Calculations on TaNbS$_5$ (I4mm) with LDA yield a volume of 32.9 Å³ per atom.

Calculations on CdZn$_2$Sn (F$\bar{4}$3m) with MACE-MPA-0 (machine-learned potential) yield a volume of 21.5 Å³ per atom.

With PBE, we obtain for rock-salt lead monotelluride (Fm$\bar{3}$m) a volume of 35.8 Å³ per atom. When it is measured, the volume is 33.36 Å³/atom (120 K, diffraction).

Calculations on Zr$_2$W$_2$C$_3$ (R3m) (+1% biaxial strain parallel to (0001)) with PBEsol yield a volume of 12.6 Å³ per atom.

With PBEsol, we obtain for sylvanite AuAgTe$_4$ (-0.75% [010] uniaxial strain) a volume of 26.7 Å³ per atom. In the lab, unstrained AuAgTe4 (P2/c) shows a volume of 27.81 Å³/atom (diffraction).

Calculations on ordered In$_{0.5}$AlGa$_{0.5}$Se$_3$ (R3) with MACE-MPA-0 (machine-learned potential) yield a volume of 22.5 Å³ per atom.

With MACE-MPA-0 (machine-learned potential), we obtain for GST-124 (I$\bar{4}$m2) (at a pressure of 3 GPa) a volume of 30.1 Å³ per atom.

With GFN1-xTB (tight binding), we obtain for VN (P63/mmc) a volume of 8.1 Å³ per atom. Experiment gives VN (Fm-3m) a volume of 8.82 Å³/atom (293 K, diffraction).

Calculations on W$_4$Mo$_3$ (Fmm2) (+2% [010] uniaxial strain) with EAM (force field) yield a volume of 15.9 Å³ per atom.

Calculations on RbNaHI (P4mm) with PBE+D3(BJ) yield a volume of 32.8 Å³ per atom.

Calculations on In3Al3As2Sb4 (P3m1) with r²SCAN yield a volume of 30.0 Å³ per atom.

Calculations on ordered In$_{0.75}$Ga$_{0.25}$Te$_{0.5}$S$_{0.5}$ (P3m1) (+0.75% biaxial strain parallel to (0001)) with PBE+D3(BJ) yield a volume of 29.7 Å³ per atom.